Simulation summary

According to HSE06, Ta2CAs in R3m has an atomic volume of 14.0 A^3/atom. At the r2SCAN level, NbLaCa2O6 in R3 (biaxial ε∥ = +2%, (0001) plane) shows a perpendicular strain ε⊥ along the (0001) normal of -1.993 %. According to PET-OMAD-S (machine-learned potential), ZnCd3S2Te2 in R3m has an atomic volume of 27.7 A^3/atom. At the r2SCAN level, Nb3ZrC3 in R3m (under 1.5 GPa) (remark: doubtful: the average over energy may be far from the value at the Fermi level itself, and can even change the other way) shows an electronic density of states near the Fermi level (within about 0.2 eV) of 0.641 states/eV per atom. According to PBEsol, SnIn2ZnO6 in R-3 has a conduction-band effective mass of 0.18 m₀. According to OFR2, Nb3Ta2HfN6 in P-6m2 has an atomic volume of 10.7 A^3/atom. At the r2SCAN level, AlZnAuTi in F-43m shows an electronic density of states near the Fermi level (within about 0.2 eV) of 0.722 states/eV per atom, a Fermi-surface average of vF of 2.852 10⁵ m/s, an isotropically averaged Drude plasma energy of 3.803 eV and a mean ρ0 × λ over crystal directions of 13.42 10⁻¹⁶ Ω m². At the r2SCAN level, TlCsSiCl5Br in Imm2 shows a ΔEf of -1.48 eV per atom. Measurements on CuS2 (Pa-3) find an electron–phonon coupling constant of 0.47 (by McMillan's formula, from Tc and the Debye temperature). According to PBEsol, copper disulphide (CuS2) in Pnnm has an electron-phonon coupling parameter of 0.402 and an electron mean free path (EMFP) at 300 K of 6.600 nm. According to r2SCAN, Sn3Cd3Se5Te in P3m1 (using the Cd3Zn3Se5Te cell parameters) has an electronic density of states near the Fermi level (within about 0.4 eV) of 0.298 states/eV per atom. According to r2SCAN+D3(BJ), Au2P2SeS3 in P1 has a ρ_calc of 5.923 g/cm^3, an average distance from each atom to its closest neighbor of 2.130 Å, a length of lattice vector a of 5.610 Å, a unit-cell edge length b of 5.611 Å, a unit-cell edge length c of 6.131 Å and an average nearest-neighbor distance for sulfur atoms of 2.057 Å. According to HSE06, In3Ga2As4P in Cm has a computed bandgap of 0.73 eV. According to LDA, CuAu2PSe4 in I-4 has a ΔEf of 0.03 eV per atom. According to rMS-RPBEl, Al3Rh2Mn in P4/mmm has an electronic density of states near the Fermi level (within about 0.4 eV) of 0.345 states/eV per atom, a spin polarization around the Fermi energy of -3.31 % and a maximum site-projected spin moment of 2.471 μ_B. At the r2SCAN level, cubic cesium cadmium trichloride in Pm-3m (remark: without LO-TO splitting) shows a maximum zone-center phonon frequency (no LO-TO splitting) of 235 cm^-1. According to DD-PBE0, MgSrBaTe3 in Cmcm (using the BaCaMgTe3 cell parameters) has a computed bandgap of 2.41 eV. At the HSE06 level, WCrV4 in P2/m shows an atomic volume of 13.2 A^3/atom. According to PBEsol, Ca3MgAg2 in P4/mmm has an atomic volume of 26.1 A^3/atom. According to HSE06, Li2RbSbBr6 in R-3 (biaxial ε∥ = +0.8%, (0001) plane) has a length of lattice vector a of 7.018 Å, a unit-cell edge length c of 24.84 Å, a ρ_calc of 3.295 g/cm^3, an average distance from each atom to its closest neighbor of 2.814 Å, a smallest first-neighbour distance of lithium of 2.729 Å and a d_max from Li to its first coordination shell of 2.852 Å. According to PET-MAD-S 1.6 (machine-learned potential), LiZn2GaAl in I-4m2 has a softest optical mode frequency at q = 0 (negative if unstable) of 105.1 cm^-1. According to r2SCAN, ReB2-type ruthenium diboride (ε_[0001] = -1%, uniaxial) has an electronic density of states near the Fermi level (within about 0.2 eV) of 0.331 states/eV per atom, a ΔE vs. the undeformed cell of 2.236 meV/atom and a σ (uniaxial, tension positive) of -7.948 GPa. At the r2SCAN-L level, Ag3K3P2 in R-3m shows a hole eff. mass (directional harmonic avg.) of 0.641 m₀. At the r2SCAN level, MoVN2 in P312 shows a ΔEf of -0.86 eV per atom. When unstrained MgSe (zinc blende, F-43m) is measured, the band gap is 4.05 eV (300 K). At the SCAN0 level, rock-salt magnesium selenide (biaxial ε∥ = -1%, (001) plane) shows a computed bandgap of 3.73 eV.